Calculated properties

We ran optB86b-vdW on hexagonal Pr2O3 and found that its formation energy is -3.47 eV per atom. In the lab, it shows a formation enthalpy of -1810 kJ/mol (powder, 298 K, solution calorimetry).